## wolframite-type GaTaO4 (space group P2/c)
hybrid DFT (HSE06) results
calculated direct band gap: 5.38 eV
calculated band-gap energy (incl. SOC): 5.17 eV
experiment: band gap = 4.61 eV (powder, diffuse reflectance)

## LaP<sub>3</sub>O<sub>9</sub> (space group C222<sub>1</sub>)
hybrid DFT (HSE06) results
calculated direct band gap: 7.51 eV
calculated band-gap energy (incl. SOC): 7.51 eV

## α-Nd<sub>2</sub>S<sub>3</sub>
HSE06+D3 results
remark: 4f levels left out
calculated direct band gap: 1.39 eV
calculated band-gap energy (incl. SOC): 1.32 eV
experiment: Nd2S3 (phase not stated): band gap = 2.65 eV; Nd2S3 (γ, Th3P4-defect structure, I-43d): optical gap = 3.0 eV (approximate value, optical absorption)

## C<sub>5</sub>H<sub>8</sub>O<sub>5</sub>N<sub>2</sub> (space group P-1)
hybrid DFT (HSE06) results
calculated direct band gap: 5.96 eV

## GeVF<sub>5</sub> (space group C2/c)
hybrid DFT (HSE06) results
calculated direct band gap: 3.15 eV
calculated band-gap energy (incl. SOC): 3.09 eV

## K<sub>4</sub>Sn<sub>3</sub>Se<sub>8</sub> (space group Ccce)
hybrid DFT (HSE06) results
calculated direct band gap: 2.42 eV
calculated band-gap energy (incl. SOC): 2.36 eV

## AgZn2InTe4 (space group I-42m)
hybrid DFT (HSE06) results
calculated direct band gap: 1.47 eV
calculated band-gap energy (incl. SOC): 1.19 eV
crystal density: 5.69 g/cm³
signed distance to the hull of all other phases (positive above): 9 meV atom⁻¹

## Tl<sub>4</sub>TeCl<sub>2</sub> (space group I-42d)
hybrid DFT (HSE06) results
calculated direct band gap: 1.72 eV

## Ca<sub>12</sub>OsV<sub>7</sub>O<sub>32</sub> (space group P1)
hybrid DFT (HSE06) results
calculated direct band gap: 2.29 eV

## In<sub>2</sub>(CN<sub>2</sub>)<sub>3</sub> (space group R-3c)
hybrid DFT (HSE06) results
calculated direct band gap: 3.39 eV

## inverse spinel MgIn<sub>2</sub>O<sub>4</sub> (space group P4<sub>1</sub>22)
hybrid DFT (HSE06) results
calculated direct band gap: 3.07 eV

## Ba2Sb3 (space group P21/c)
hybrid DFT (HSE06) results
calculated direct band gap: 0.90 eV

## FeP<sub>4</sub> (space group C222<sub>1</sub>)
hybrid DFT (HSE06) results
calculated direct band gap: 2.19 eV
experiment: FeP4 (monoclinic, P21/c): band gap = 0.32 eV (300 K, thermal gap, twice the resistivity activation energy, resistivity vs temperature)

## Bi<sub>3</sub>SbSe<sub>6</sub> (space group P2<sub>1</sub>/m)
hybrid DFT (HSE06) results
calculated direct band gap: 1.22 eV
calculated band-gap energy (incl. SOC): 0.86 eV

## MgNb<sub>2</sub>O<sub>6</sub> (space group P2<sub>1</sub>/c)
hybrid DFT (HSE06) results
calculated direct band gap: 4.94 eV
experiment: MgNb2O6 (Pbcn): optical gap = 4.2 eV (single crystal, 15 K, optical absorption edge)

## Bi<sub>4</sub>O<sub>4</sub>Se<sub>3</sub> (space group Amm2)
hybrid DFT (HSE06) results
calculated direct band gap: 1.59 eV
calculated band-gap energy (incl. SOC): 0.69 eV

## LiPr<sub>2</sub>(CN<sub>2</sub>)<sub>2</sub>F<sub>3</sub> (space group C2/c)
hybrid DFT (HSE06) results
remark: 4f levels left out
calculated direct band gap: 5.12 eV
calculated band-gap energy (incl. SOC): 4.95 eV

## Ca<sub>2</sub>SnO<sub>4</sub> (space group Pbam)
hybrid DFT (HSE06) results
calculated direct band gap: 4.56 eV
experiment: band gap = 5.05 eV

## Na<sub>4</sub>AgCl<sub>5</sub> (space group Immm)
hybrid DFT (HSE06) results
calculated direct band gap: 4.73 eV

## ZrNbO<sub>4</sub> (space group C2/m)
hybrid DFT (HSE06) results
calculated direct band gap: 1.36 eV

## NaNd<sub>2</sub>OsO<sub>6</sub> (space group P2<sub>1</sub>/c)
hybrid DFT (HSE06) results
remark: 4f levels left out
calculated direct band gap: 2.73 eV

## Be<sub>2</sub>SnGeP<sub>4</sub> (space group I-4)
hybrid DFT (HSE06) results
calculated direct band gap: 1.83 eV
calculated band-gap energy (incl. SOC): 1.58 eV

## rutile MgF2 (space group P42/mnm)
hybrid DFT (HSE06) results
calculated direct band gap: 9.54 eV
experiment: band gap = 12.0 eV

## CdSnGeAsP (space group P1)
hybrid DFT (HSE06) results
calculated direct band gap: 0.65 eV
calculated band-gap energy (incl. SOC): 0.60 eV

## ErMn<sub>2</sub>O<sub>5</sub> (space group Pbam)
hybrid DFT (HSE06) results
remark: 4f levels left out
calculated direct band gap: 3.20 eV

## CuInTeS (space group Cc)
hybrid DFT (HSE06) results
calculated direct band gap: 1.09 eV
calculated band-gap energy (incl. SOC): 0.97 eV

## Ca<sub>2</sub>PdO<sub>3</sub> (space group Immm)
hybrid DFT (HSE06) results
calculated direct band gap: 2.35 eV

## Mg<sub>3</sub>Ga<sub>2</sub>Se<sub>6</sub> (space group R3)
hybrid DFT (HSE06) results
calculated direct band gap: 2.40 eV

## Ba<sub>3</sub>SrO<sub>4</sub> (space group Pm-3m)
hybrid DFT (HSE06) results
calculated direct band gap: 3.45 eV
calculated band-gap energy (incl. SOC): 3.34 eV
crystal density: 5.78 g/cm³
signed distance to the hull of all other phases (positive above): 34 meV atom⁻¹

## Pr<sub>2</sub>(CN<sub>2</sub>)<sub>3</sub> (space group C2/m)
hybrid DFT (HSE06) results
remark: 4f levels left out
calculated direct band gap: 3.68 eV

## β-LiAlO<sub>2</sub>
DFT (r2SCAN) results
calculated direct band gap: 6.03 eV

## Bi<sub>2</sub>Sn<sub>2</sub>S<sub>5</sub> (space group P-3m1)
HSE06+D3 results
calculated direct band gap: 0.69 eV
crystal density: 6.22 g/cm³
signed distance to the hull of all other phases (positive above): 70 meV atom⁻¹